Computed values

We ran RPA@r²SCAN on tetragonal Pd2NiPtGe2 [P-4m2, tetragonal] and found that its ΔE_f is -0.46 eV per atom.

We ran PET-OMat-S+D3(BJ) (machine-learned potential) on rhombohedral CS14 [R-3m, rhombohedral] (1.5 GPa) (remark: without LO-TO splitting) and found that its highest-frequency Γ mode without LO–TO splitting is 1517 cm^-1.

When monoclinic La4As2SbBi [P2/m, monoclinic] is calculated with PET-OMAD-S (machine-learned potential) (remark: without LO-TO splitting), the highest-frequency Γ mode without LO–TO splitting is 140 cm^-1.

When K2PbCl4 [C2/m] is calculated with WC, the reciprocal of the direction-averaged inverse hole effective mass is 1.176 mₑ, the G_H is 8.23 GPa, the VRH Young's modulus is 21.24 GPa, the ν_H is 0.290 and the aggregate compressional wave velocity V_P is 2.910 km s⁻¹.

When Cr3SiP [Cmcm] is calculated with DFT-PBEsol, the calculated E_g is 0.00 eV.

We ran PET-OMat-S (machine-learned potential) on monoclinic CsMg2I5 [C2, monoclinic] and found that its average volume per atom is 49.6 Å^3/atom.

We ran DFT-PBEsol on K4Cu2AsSb [Amm2] and found that its lowest zone-center optical phonon frequency (negative if imaginary) is 58.89 cm^-1.

When C6Br4S4 [P21/c] is calculated with PET-MAD-S 1.6+D3(BJ) (machine-learned potential), the ΔE_f is 0.19 eV per atom.

When orthorhombic YZnGa [Imm2, orthorhombic] is calculated with CHGNet 0.3.0 (machine-learned potential), the average volume per atom is 20.2 Å^3/atom.

When 2H-NbS2 [P63/mmc] (+0.75% biaxial strain in the (0001) plane) is calculated with rev-vdW-DF2, the calculated E_g is 0.00 eV. As measured, unstrained NbS2 (2H, P63/mmc) has a band gap of 0 eV (a metal, no gap).

When tetragonal Ca2InBi5 [I4/mmm, tetragonal] is calculated with DFT-PBEsol, the B_0 is 48 GPa.

When Mo2V2STe7 [P3m1] (+1% uniaxial strain along [0001], other dimensions held) is calculated with TASK, the DOS near E_F (about ±0.4 eV) is 0.311 states/eV per atom, the spin polarization around the Fermi energy is 25.54 % and the maximum spin magnetic moment on a single atom is 1.647 μB.

When tetragonal Ga4NPAs2 [P-4m2, tetragonal] is calculated with SCAN, the average volume per atom is 18.8 Å^3/atom.

We ran DFT-r2SCAN on tetragonal CdBe2HgSe4 [I-42m, tetragonal] and found that its calculated E_g is 1.47 eV.

We ran PBE0 on cubic Be3HgS4 [P-43m, cubic] and found that its calculated E_g is 4.11 eV.

We ran SCAN+rVV10 on Au2Ag3 [Immm] and found that its DOS near E_F (about ±0.2 eV) is 0.237 states/eV per atom.

We ran DFT-r2SCAN on NiSe2 [P63/mmc] (remark: doubtful: it includes the strain energy of another functional's geometry) and found that its ΔE_f is -0.14 eV per atom. In experiments on NiSe2 (Pa-3), the formation enthalpy is -0.37582 eV/atom.

We ran r²SCAN+D3(BJ) on orthorhombic Hf2S3Se [Fmm2, orthorhombic] (12 GPa) and found that its cell length a is 5.907 Å, its c lattice constant is 7.795 Å, its density is 8.841 g/cc, its mean NN distance is 2.494 Å and its average Hf-site bond length (10 nearest neighbors) is 2.705 Å.

We ran DFT-PBEsol on orthorhombic ScMn2B6 [Immm, orthorhombic] (constrained to the YMn2B6 lattice) and found that its spectral reflectance at 589 nm is 51.40 %, its real refractive index (589 nm) is 2.754, its extinction coefficient k at 589 nm is 2.928, its real refractive index (193 nm) is 1.625 and its extinction coefficient k at 193 nm is 2.121.

When tetragonal BaMn2Ge2 [I4/mmm, tetragonal] (alternating spin-up and spin-down (100) planes) is calculated with DFT-r2SCAN, the average volume per atom is 22.2 Å^3/atom.

When rhombohedral MnNi7 [R-3m, rhombohedral] (constrained to the MnPd7 lattice) is calculated with DFT-PBEsol, the mean NN distance is 2.708 Å and the average Ni-site bond length (12 nearest neighbors) is 2.734 Å.

We ran DFT-HSE06 on monoclinic HfTaTi2O8 [C2/m, monoclinic] ((001) in-plane biaxial strain of +4.5%, no out-of-plane cell relaxation) and found that its maximum spin magnetic moment on a single atom is 0.484 μB.

When orthorhombic Mo2InGaO8 [Imm2, orthorhombic] (shear strain of +1.5% between the [001] and [010] directions) is calculated with MACE-MPA-0 (machine-learned potential), the strain energy is 0.695 meV per atom and the shearing stress is 1.250 GPa.

When orthorhombic FeTiO3 [Pnma, orthorhombic] (constrained to the CdTiO3 lattice) is calculated with DFT-r2SCAN, the magnetic moment per atom is 0.80 Bohr magnetons per atom.

When orthorhombic AgSbS2 [Pnma, orthorhombic] is calculated with HSE06+D3, the average volume per atom is 23.3 Å^3/atom. When AgSbS2 (C2/c) is measured, the volume is 23.17 Å³/atom (diffraction).

When trigonal MgPbSnSe3 [P3m1, trigonal] is calculated with DFT-r2SCAN, the ΔE_f is -0.80 eV per atom.

When tetragonal HfZr4In [P4/mmm, tetragonal] is calculated with DFT-r2SCAN, the B_0 is 96 GPa.

We ran HSE12s on cubic Ca8Co [Fm-3m, cubic] and found that its average volume per atom is 39.2 Å^3/atom.

We ran r²SCAN+D3(BJ) on orthorhombic C14H8N2Se3 [Pca2_1, orthorhombic] (remark: doubtful: the cell isn't fully relaxed) and found that its electron band mass is 2.70 mₑ.

We ran PET-OMat-S (machine-learned potential) on CaCuAl4Ge2 [R-3m] and found that its average volume per atom is 19.6 Å^3/atom.

When trigonal NbVSSe3 [P3m1, trigonal] is calculated with LDA (VWN), the magnetic moment per atom is 0.00 Bohr magnetons per atom.

We ran DFT-r2SCAN on brownmillerite Sr2In2O5 [Ima2] (-0.5% uniaxial strain along [010]) (remark: doubtful) and found that its reciprocal of the direction-averaged inverse hole effective mass is 0.739 mₑ.